Crystal; Symmetry; System; Functional; Remark; Result; measured
double perovskite cesium sodium indium chloride; -; -; PBEsol+U+D3(BJ); -; "GH 14.43 GPa; Hill Young's modulus EH 36.49 GPa; second-order elastic constant C11 53.00 GPa; second-order elastic constant C12 12.18 GPa; second-order elastic constant C44 11.41 GPa"; -
tetragonal V₂CoNiSi₂; P-4m2; (001) in-plane biaxial strain of -0.5%; GGA-PBEsol; doubtful; total magnetic moment per atom 0.1 Bohr magnetons per atom; -
trigonal Sn₃S₂Se₂Te₂; P3m1; -; rev-vdW-DF2; -; theoretical band gap 0.0 eV; -
tetragonal Rb₂Cd₂SbBi; P4mm; -; r²SCAN; -; heat of formation -0.5 eV per atom; -
triclinic Pt₆Cu₈SnPb; P-1; (001) in-plane biaxial strain of -1%; HSE; -; theoretical band gap 0.0 eV; -
W2MoVTe8; P3m1; +1.5% biaxial strain in the (0001) plane, other dimensions held; HSE; -; maximum local spin moment 1.475 μB; -
NiVO3; R-3; -; GGA-PBEsol; doubtful; heat of formation -1.8 eV per atom; -
A15 Mo₃Pt; -; at a pressure of 10 GPa; LAK; -; average volume per atom 15 Å³/atom; Mo3Pt (Pm-3n) at ambient pressure: volume = 15.50 Å³/atom (diffraction)
orthorhombic VPdPt; Fmm2; -; GGA-PBEsol; -; average volume per atom 14 Å³/atom; -
hexagonal ScRhGe; P-62m; uniaxially strained by +1.6% along [11-20], zero transverse strain; HSE; -; "electronic DOS in a window of about ±0.2 eV centered on the Fermi energy 0.255 states/eV per atom; E_strain 3.475 meV/atom; uniaxial stress (+ tensile, − compressive) 4.184 GPa"; -
Nb2RuCo3; R-3m; -; WC; -; electronic DOS in a window of about ±0.2 eV centered on the Fermi energy 1.518 states/eV per atom; -
rhombohedral indium trifluoride; R-3c; -; GW (G0W0@PBEsol); -; theoretical minimum direct band gap 7.583 eV; band gap = 8.2 eV